Relaxed structures from a DFT study of rutile GeO2 (P42/mnm) with W on 2.08% of the Ge sites (7.5×10²⁰ cm⁻³); periodic array of neutral dopants, at the undoped r2SCAN lattice

They can include metastable forms, forms that only their symmetry keeps from distorting, and reference structures, such as a clean host or a free molecule. Many lattices were held, and may come from another functional.

A doped cell (47 Ge, 96 O and 1 W atoms, net moment 1.9 μB), relaxed in r2SCAN on the undoped crystal's lattice:
144
Lattice="8.8233 0 8.6103 0 8.8233 8.6103 0 -8.8233 8.6103" pbc="T T T"
W 0 0 0
Ge 0 0 2.933
O 1.356 1.356 2.878
Ge 2.211 -2.211 4.314
O 0.86 -0.86 4.342
O 3.549 0.853 4.305
Ge 2.203 2.203 4.312
O 0.853 3.549 4.305
O 1.351 -3.068 5.746
O 3.068 -1.351 5.746
Ge 4.412 0.003 5.738
Ge 0.003 4.412 5.738
Ge 0 0 5.765
O 1.35 1.35 5.751
O 0.857 -5.272 7.173
O 3.555 -3.555 7.173
Ge 2.209 -2.209 7.178
O 0.859 -0.859 7.186
O 5.272 -0.857 7.173
O 3.559 0.859 7.178
Ge 2.208 2.208 7.178
O 0.859 3.559 7.178
O 1.39 -7.433 8.61
O 3.08 -5.744 8.61
Ge 4.412 -4.412 8.61
O 1.351 -3.067 8.61
O 5.744 -3.08 8.61
O 3.067 -1.351 8.61
O 7.433 -1.39 8.61
Ge 0 0 8.61
Ge 4.415 0.001 8.61
O 5.779 1.34 8.61
O 1.351 1.351 8.61
O 3.065 3.065 8.61
Ge 0.001 4.415 8.61
Ge 4.412 4.412 8.61
O 1.34 5.779 8.61
O 0.857 -5.272 10.047
O 3.555 -3.555 10.048
Ge 2.209 -2.209 10.043
O 0.859 -0.859 10.035
O 5.272 -0.857 10.047
O 3.559 0.859 10.043
Ge 2.208 2.208 10.043
O 0.859 3.559 10.043
O 5.266 3.557 10.044
O 3.557 5.266 10.044
Ge 2.232 -6.591 10.062
Ge 6.591 -2.232 10.062
Ge 6.605 2.218 10.063
Ge 2.218 6.605 10.063
O 7.935 0.888 10.161
O 0.888 7.935 10.161
O 3.07 -5.754 11.491
Ge 4.412 -4.412 11.481
O 1.351 -3.068 11.474
O 5.754 -3.07 11.491
O 3.068 -1.351 11.474
O 7.467 -1.356 11.488
Ge 0 0 11.455
Ge 4.412 0.003 11.482
O 1.35 1.35 11.47
O 5.738 1.366 11.496
O 3.063 3.063 11.479
O 7.458 3.086 11.496
Ge 0.003 4.412 11.482
Ge 4.412 4.412 11.485
O 1.366 5.738 11.496
O 5.76 5.76 11.479
O 3.086 7.458 11.496
Ge 6.613 -6.613 12.906
O 5.267 -5.267 12.912
O 3.557 -3.557 12.912
O 7.971 -3.549 12.915
Ge 2.211 -2.211 12.906
Ge 6.62 -2.203 12.922
O 0.86 -0.86 12.878
O 5.274 -0.853 12.915
O 3.549 0.853 12.916
Ge 2.203 2.203 12.908
Ge 6.613 2.211 12.925
O 0.853 3.549 12.916
O 5.267 3.557 12.919
O 3.557 5.267 12.919
O 7.963 0.86 12.953
O 5.738 -7.458 14.334
O 7.458 -5.738 14.334
Ge 4.412 -4.412 14.345
Ge 8.821 -4.412 14.349
O 1.366 -3.086 14.334
O 3.086 -1.366 14.334
Ge 0 0 14.288
Ge 4.412 -0.003 14.349
O 1.356 1.356 14.342
O 3.07 3.07 14.34
Ge 4.412 4.412 14.35
O 5.754 5.754 14.34
O 3.063 -5.76 14.352
O 5.76 -3.063 14.352
O 7.473 -1.35 14.361
O 5.756 1.351 14.357
O 7.472 3.068 14.357
O 7.935 -7.935 15.669
O 0.888 -0.888 15.669
Ge 6.605 -6.605 15.768
O 5.266 -5.266 15.787
O 3.557 -3.557 15.787
O 7.964 -3.559 15.788
Ge 2.218 -2.218 15.768
Ge 6.616 -2.208 15.788
O 5.264 -0.859 15.788
O 3.552 0.857 15.784
O 7.964 0.859 15.796
Ge 2.232 2.232 15.769
Ge 6.614 2.209 15.788
O 5.268 3.555 15.783
O 7.966 5.272 15.784
Ge 6.591 6.591 15.769
O 7.483 -5.779 17.221
Ge 8.822 -4.415 17.221
O 5.758 -3.065 17.221
O 7.472 -1.351 17.221
O 3.045 -1.34 17.221
Ge 4.409 -0.001 17.221
O 5.756 1.351 17.221
O 7.472 3.067 17.221
O 7.964 0.859 18.645
O 7.964 -3.559 18.653
Ge 6.616 -2.208 18.653
O 5.264 -0.859 18.653
O 3.552 0.857 18.657
Ge 6.614 2.209 18.653
O 5.268 3.555 18.658
O 7.966 5.272 18.657
Ge 8.821 -4.412 20.093
O 7.473 -1.35 20.08
Ge 4.412 -0.003 20.093
O 5.756 1.351 20.085
O 7.472 3.068 20.085
O 7.971 -3.549 21.526
Ge 6.62 -2.203 21.519
O 5.274 -0.853 21.526
O 7.963 0.86 21.488
O 7.467 -1.356 22.953

A doped cell (47 Ge, 96 O and 1 W atoms, net moment 0.2 μB), relaxed in r2SCAN on the undoped crystal's lattice:
144
Lattice="8.8233 0 8.6103 0 8.8233 8.6103 0 -8.8233 8.6103" pbc="T T T"
W 0 0 0
Ge 0 0 2.95
O 1.362 1.362 2.884
Ge 2.211 -2.211 4.315
O 3.551 0.855 4.308
Ge 2.206 2.206 4.317
O 0.855 3.551 4.308
O 0.861 -0.861 4.355
O 1.354 -3.072 5.748
O 3.072 -1.354 5.748
Ge 4.414 0.002 5.738
Ge 0.002 4.414 5.738
Ge 0 0 5.773
O 1.351 1.351 5.754
O 0.859 -5.28 7.175
O 3.556 -3.556 7.175
Ge 2.21 -2.21 7.179
O 0.86 -0.86 7.189
O 5.28 -0.859 7.175
O 3.563 0.857 7.178
Ge 2.208 2.208 7.179
O 0.857 3.563 7.178
O 1.375 -7.449 8.61
O 3.071 -5.752 8.61
Ge 4.412 -4.412 8.61
O 1.352 -3.07 8.61
O 5.752 -3.071 8.61
O 3.07 -1.352 8.61
O 7.449 -1.375 8.61
Ge 0 0 8.61
Ge 4.417 0.001 8.61
O 5.78 1.338 8.61
O 1.351 1.351 8.61
O 3.065 3.065 8.61
Ge 0.001 4.417 8.61
Ge 4.412 4.412 8.61
O 1.338 5.78 8.61
O 0.859 -5.28 10.045
O 3.556 -3.556 10.045
Ge 2.21 -2.21 10.042
O 0.86 -0.86 10.031
O 5.28 -0.859 10.045
O 3.563 0.857 10.043
Ge 2.208 2.208 10.042
O 0.857 3.563 10.043
O 5.269 3.555 10.043
O 3.555 5.269 10.043
Ge 2.235 -6.589 10.069
Ge 6.589 -2.235 10.069
Ge 6.612 2.211 10.06
Ge 2.211 6.612 10.06
O 7.954 0.87 10.151
O 0.87 7.953 10.151
Ge 0 0 11.447
O 3.074 -5.75 11.494
Ge 4.412 -4.412 11.483
O 1.354 -3.072 11.472
O 5.75 -3.074 11.494
O 3.072 -1.354 11.472
O 7.461 -1.362 11.494
Ge 4.414 0.002 11.483
O 1.351 1.351 11.466
O 5.747 1.357 11.496
O 3.064 3.064 11.476
O 7.466 3.076 11.496
Ge 0.002 4.414 11.483
Ge 4.412 4.412 11.481
O 1.357 5.747 11.496
O 5.759 5.759 11.476
O 3.076 7.466 11.496
Ge 6.612 -6.612 12.905
O 5.267 -5.267 12.916
O 3.556 -3.556 12.916
O 7.968 -3.551 12.918
Ge 2.211 -2.211 12.905
Ge 6.618 -2.206 12.927
O 0.861 -0.861 12.865
O 5.272 -0.855 12.918
O 3.551 0.855 12.913
Ge 2.206 2.206 12.903
Ge 6.612 2.211 12.926
O 0.855 3.551 12.913
O 5.267 3.556 12.915
O 3.556 5.267 12.915
O 7.962 0.861 12.965
O 5.747 -7.466 14.335
O 7.466 -5.747 14.335
Ge 8.822 -4.414 14.348
O 1.357 -3.076 14.335
O 3.076 -1.357 14.335
Ge 0 0 14.271
Ge 4.409 -0.002 14.348
O 1.362 1.362 14.337
O 3.074 3.074 14.337
Ge 4.412 4.412 14.347
O 5.75 5.75 14.337
O 3.064 -5.759 14.355
Ge 4.412 -4.412 14.35
O 5.759 -3.065 14.355
O 7.472 -1.351 14.365
O 5.752 1.354 14.359
O 7.47 3.072 14.359
O 7.954 -7.953 15.68
O 0.87 -0.87 15.68
Ge 6.612 -6.612 15.771
O 5.269 -5.269 15.788
O 3.555 -3.555 15.788
O 7.966 -3.563 15.788
Ge 2.211 -2.211 15.771
Ge 6.615 -2.208 15.789
O 5.26 -0.857 15.788
O 3.543 0.859 15.785
O 7.963 0.86 15.799
Ge 2.235 2.235 15.762
Ge 6.613 2.21 15.789
O 5.267 3.556 15.785
O 7.964 5.28 15.785
Ge 6.589 6.589 15.762
O 7.486 -5.78 17.221
Ge 8.822 -4.417 17.221
O 5.758 -3.065 17.221
O 7.472 -1.351 17.221
O 3.043 -1.338 17.221
Ge 4.407 -0.001 17.221
O 5.753 1.352 17.221
O 7.471 3.07 17.221
O 7.963 0.86 18.642
O 7.966 -3.563 18.653
Ge 6.615 -2.208 18.652
O 5.26 -0.857 18.653
O 3.543 0.859 18.656
Ge 6.613 2.21 18.652
O 5.267 3.556 18.656
O 7.964 5.28 18.656
Ge 8.822 -4.414 20.093
O 7.472 -1.351 20.076
Ge 4.409 -0.002 20.093
O 5.752 1.354 20.082
O 7.47 3.072 20.082
O 7.968 -3.551 21.523
Ge 6.618 -2.206 21.514
O 5.272 -0.855 21.523
O 7.962 0.861 21.476
O 7.461 -1.362 22.947
